Computed values

Task: estimate the HSE06 result for Tl2MgCl4 (Pbam).
Answer: calculated bandgap energy 3.6 eV

Q: What does r2SCAN give for Fe3GdB2 (P6/mmm)?
A: The calculated bandgap energy is 0.0 eV.

Task: estimate the LDA result for CaCu5-type Ir5Th (compare: mixture).
Answer: V0 (LDA) 17.06 A^3/atom and formation energy in the local density approximation -0.376 eV/atom
As measured, it has a volume of 17.51 Å³/atom (diffraction).

Task: estimate the HSE06 result for LaTaO4 (C2/c).
Answer: calculated bandgap energy 5.7 eV

Q: What does r2SCAN give for CsPaO3 (Fd-3m)?
A: The crystallographic density Dx is 6.82 g/cc, the decomposition energy (negative if stable) is -138 meV per atom and the atomisation energy per atom is 6.42 eV/atom.

Task: estimate the r2SCAN result for ZnLiBO3 (P-6).
Answer: net spin moment 0.0 μB per atom

Q: What does r2SCAN give for NbTlO3 (C2/m)?
A: The volume per atom is 17 A^3/atom.

Task: estimate the r2SCAN result for CsLi2Sb (Fm-3m).
Answer: formation energy per atom -0.4 eV/atom

Q: What does r2SCAN give for Be2CaP2 (P-3m1)?
A: The modulus of rigidity (G) is 65.6 GPa and the modulus of elasticity is 157 GPa.

Task: estimate the r2SCAN result for MgGd2Ge2H (P4/mbm).
Answer: largest atom-resolved magnetic moment 7.07 μB, μ0M 0.00 T, magnitude of the spin polarisation of the Fermi-level density of states 0.0 % and FM stabilisation energy against the most favourable competing order -35.1 meV per magnetic atom

Task: estimate the r2SCAN result for SmRu3B2 (P6/mmm).
Answer: formation energy per atom -0.5 eV/atom

Q: What does r2SCAN+rVV10 give for Ba2SbBSe5 (P21/m)?
A: The net spin moment is 0.0 μB per atom.